Ag₂ZnPbTe₄ (#121) | SevenNet-l3i5 (machine-learned potential) | volume 34.4 Å³/atom
Mo4Si2CN (P-3m1) | HSE06 | volume 12.4 Å³/atom
LiTlC (#216) | TM | volume 14.0 Å³/atom
MoNi₂Ru (#123) | r²SCAN+SOC | volume 12.5 Å³/atom
CdHgTe₂ (#122) | HSE06 | volume 35.4 Å³/atom
NbMoRh₂Al₄ (#115) | r²SCAN+SOC | volume 15.0 Å³/atom
As₂SSe₂ (#71) | MACE-MPA-0 (machine-learned potential) | volume 23.1 Å³/atom
GaAlBAs₃ (#156), (0001)-plane biaxial strain: -3% | SOGGA11 | volume 18.8 Å³/atom
KBi2NbO6 (C2/m) | PBE0 | volume 16.2 Å³/atom
BaRhGa₃ (#107) | r²SCAN | volume 21.6 Å³/atom
SnZn₃TeSe₃ (#6) | HSE06 | volume 26.9 Å³/atom
tI16-B₂CO, pressure: 5 GPa | PET-OMat-S (machine-learned potential) | volume 6.4 Å³/atom
Mn3FeAl4 (P4/mmm) | GGA-PBEsol | volume 12.2 Å³/atom
La₃Al (#221) | r²SCAN | volume 31.0 Å³/atom
silicon (#206) | r²SCAN | volume 18.3 Å³/atom; vs experiment: volume = 18.26 Å³/atom (diffraction)
CdZnHg₂STe₃ (#38), (001)-plane biaxial strain: -2.4% | GGA-PBEsol | volume 29.7 Å³/atom
KAgZnSeS (#2) | GGA-PBEsol (remark: doubtful: it relaxed to a cell whose proportions differ from the given one's by over 8%) | volume 24.8 Å³/atom
TaAlCo4 (F-43m) | TM | volume 11.8 Å³/atom
CaMgY₄O₈ (#38) | r²SCAN+D3(BJ) | volume 13.5 Å³/atom
Y2ScGaN4 (R3m) | PET-OMAD-S+D3(BJ) (machine-learned potential) | volume 11.9 Å³/atom
MgSc2Cd (Fm-3m) | SevenNet-l3i5 (machine-learned potential) | volume 22.6 Å³/atom
ZrTa₂W₃ (#10) | r²SCAN | volume 17.3 Å³/atom
Mo₃SnS₇Te (#156) | rVV10 | volume 20.5 Å³/atom
Ti₃InN (#65) | LDA | volume 14.5 Å³/atom